Simulation summary

Sr2Ni2Zn5F18 in P-1, #2; PBE+U; net moment 0.15 μB/atom
LaNbO4 (lanthanum niobate) in P-4m2, #115; rSCAN (remark: doubtful: it includes the strain energy of another functional's geometry); energy of formation -3.06 eV/atom
2H-WSe2 in P63/mmc; rev-vdW-DF2; lattice constant a 3.302 Å; lattice constant c 13.10 Å; density 9.177 g/cm³; mean distance to the nearest neighbour 2.546 Å; vs expt.: a = 3.28 Å, density 9.2 g/cm³
GaAlN2 in P-6m2, #187; DFT (PBE); volume 10.8 Å³/atom
YGa2N3 in P-3m1, #164, lattice fixed to that of YSc2N3; DFT (PBE); mean distance to the nearest neighbour 2.302 Å; mean distance from the Ga site to its 6 nearest neighbours 2.287 Å
Al4TeSe2S in P3m1; SevenNet-l3i5+D3(BJ) (machine-learned potential); volume 26.0 Å³/atom
γ-titanium aluminide; SevenNet-0 (machine-learned potential); bulk modulus 112 GPa; vs expt.: TiAl (γ, P4/mmm): bulk modulus 110 GPa (298 K)
half-Heusler TiPtSn, (001) plane strained biaxially by +3%, remaining dimensions unchanged; DFT (PBEsol); mean distance to the nearest neighbour 2.718 Å; shortest distance from Ti to its first shell of neighbours 2.718 Å; longest distance from Ti to its first shell of neighbours 2.718 Å
GeBi2Ga2Te7 in P3m1, #156, under an applied pressure of 3 GPa; rev-vdW-DF2 (remark: doubtful: the average over energy may be far from the value at the Fermi level itself, and can even change the other way); density of states within about 0.4 eV of the Fermi level 0.366 states/eV per atom
cristobalite-type BPO4 in I-4, -1.6% biaxial strain in the (001) plane; DFT (PBEsol) (remark: without LO-TO splitting); top optical phonon 1093 cm-1
wurtz-stannite copper zinc silicon sulfide, -2.4% isotropic strain within the (001) plane; PET-OMat-S (machine-learned potential); volume 17.7 Å³/atom; vs expt.: unstrained Cu2ZnSiS4 (Pmn21): volume 18.26 Å³/atom (296 K, diffraction)
HfGeO4 in I41/a, +3% biaxial strain in the (001) plane; DFT (PBEsol) (remark: doubtful); hole mass (harmonic mean over directions) 0.879 m_e; energy relative to the unstrained cell 26.16 meV/atom
CaIrS2O in Cmcm, #63; MACE-MPA-0+D3(BJ) (machine-learned potential); volume 16.0 Å³/atom
Cd5ZnO6 in P-3m1, #164, +1.5% isotropic strain within the (0001) plane; CHGNet 0.3.0 (machine-learned potential); volume 13.2 Å³/atom
ZnGeN2 (zinc germanium nitride) in P21/c, #14; DFT (PBEsol); calculated smallest direct gap 1.462 eV; vs expt.: ZnGeN2 (Pna21): band gap 3.2 eV
ScAuGe in P4222, #93; DFT (PBE); density 7.905 g/cm³; mean distance to the nearest neighbour 2.775 Å; lattice constant a 6.433 Å; lattice constant c 6.386 Å
GaAlP2 in P3m1, #156, under an applied pressure of 8 GPa; DFT-LDA (remark: without LO-TO splitting); top optical phonon 496 cm-1
V9Mn3B8 in P2/m, #10; DFT (PBE); energy of formation -0.70 eV/atom
matlockite-type SrFCl in P4/nmm, #129, -2.4% isotropic strain within the (001) plane; PET-MAD-S 1.6 (machine-learned potential); energy relative to the unstrained cell 5.594 meV/atom; mean in-plane stress, positive in tension -1.965 GPa
orthorhombic magnesium germanium nitride in Pna21, #33, -1.5% isotropic strain within the (001) plane; PET-OMAD-S (machine-learned potential); energy relative to the unstrained cell 5.520 meV/atom; mean in-plane stress, positive in tension -5.122 GPa
SiGe3 in P-4m2, #115, +2.4% isotropic strain within the (001) plane; DFT (PBEsol); volume 22.8 Å³/atom
BiSbSeTe2 in R3m, #160, +0.75% isotropic strain within the (0001) plane; PET-OMAD-S+D3(BJ) (machine-learned potential); energy relative to the unstrained cell 0.505 meV/atom; mean in-plane stress, positive in tension 0.384 GPa
LuSc4N5 in I4/m; DFT (PBEsol) (remark: doubtful); shear modulus (Hill average) 163.1 GPa; Young's modulus (Hill average) 387.0 GPa; elastic constant C11 422.9 GPa; elastic constant C12 98.42 GPa; elastic constant C13 98.50 GPa; elastic constant C33 417.5 GPa
α-silicon nitride in P31c, #159, uniaxial strain ε = +0.5% along [1-100]; DFT (PBEsol); mean electron mass 0.69 m_e; vs expt.: Si3N4 (amorphous): electron mass 0.5 m_e (film, approximate value)